crystal & space group & system & measured & theory & remark & result \\
\hline
WMoN2 & P3m1 & - & - & PET-MAD-S 1.6 (machine-learned potential) & without LO-TO splitting & top optical phonon 728 cm-1 \\
trigonal Cd2CaP2 (11-20) surface & P-3m1 & 8.6 Å film & bulk Cd2CaP2 (P-3m1): band gap = 1.58 eV (powder, photoluminescence) & PBE & - & theoretical smallest direct gap 0.711 eV \\
trigonal Hg2STe (11-20) surface & P3m1 & 4.4 Å film & - & PBEsol & - & surface energy 0.10 J/m2 \\
CsNC & Amm2 & (010) surface, 17.2 Å film & - & r2SCAN & - & theoretical smallest direct gap 5.139 eV \\
monoclinic Zr3Hf5C2N6 & Pm & - & - & PET-OMAD-S (machine-learned potential) & - & transverse speed of sound in a polycrystal 3.672 km/s; elastic Debye temperature 533.5 K \\
ZnTe & F-43m & (110) surface, 4.3 Å film & bulk ZnTe (F-43m): band gap = 2.26 eV (298 K) & PBE0@PBE & - & theoretical smallest direct gap 3.997 eV \\
orthorhombic Al4GaP5 & Imm2 & - & - & revPBE+D3(BJ) & doubtful: it includes the strain energy of another functional's geometry & energy of formation -0.49 eV/atom \\
rock-salt BaSe & Fm-3m & - & - & r2SCAN & - & highest zone-centre vibration of the computed cell 117.4 cm⁻¹ \\
trigonal TiMnP2 & P-3m1 & Se_P defect, 25% Se & - & PBE & - & density of states within about 0.4 eV of the Fermi level 0.702 states/eV per atom; spin polarisation near the Fermi level -20.01 %; net spin moment of the cell 5.676 μB; largest spin moment on one atom 2.767 μB \\
orthorhombic Li2GeO3 & Cmc21 & - & - & r2SCAN & doubtful: it includes the strain energy of another functional's geometry & energy of formation -2.14 eV/atom \\
SrCaZrRuO6 & I-4 & - & - & WC & doubtful: it includes the strain energy of another functional's geometry & energy of mixing from Sr2ZrRuO6 and Ca2ZrRuO6 in the I4/m structure 4.735 meV/atom \\
hexagonal BN & P-6m2 & freestanding sheet, 2 layers & BN (cubic, F-43m): electron affinity = -0.3 eV & HSE06@PBE & doubtful & electron affinity 0.96 eV \\